DFT results

Crystal	Symmetry	expt.	Method	Cell volume per atom [Å3/atom]
uranium(IV) silicate	I4$_{1}$/a	USiO4 (I41/amd): volume 12.77 Å³/atom (diffraction)	DFT-PBEsol	11.2
NbV$_{5}$C$_{4}$	P4/m	-	DFT-PBEsol	9.6
Ba$_{2}$YInAg$_{2}$S$_{2}$Se$_{4}$	C2/m	-	DFT-PBEsol	24.6
ordered Rb$_{0.5}$Na$_{0.5}$MgBi	P4mm	-	DFT (LDA)	31.4
Ir$_{4}$Bi$_{3}$SbSe$_{4}$	R3	-	DFT-PBEsol	20.6
rocksalt americium phosphide	-	volume 23.29 Å³/atom (diffraction)	DFT-PBEsol	22.3
Co2Ir3Al5	C2/m	-	hybrid DFT (HSE06)	12.6
Rb$_{4}$Zn$_{2}$PbSn	Amm2	-	vdW-DF-cx	37.6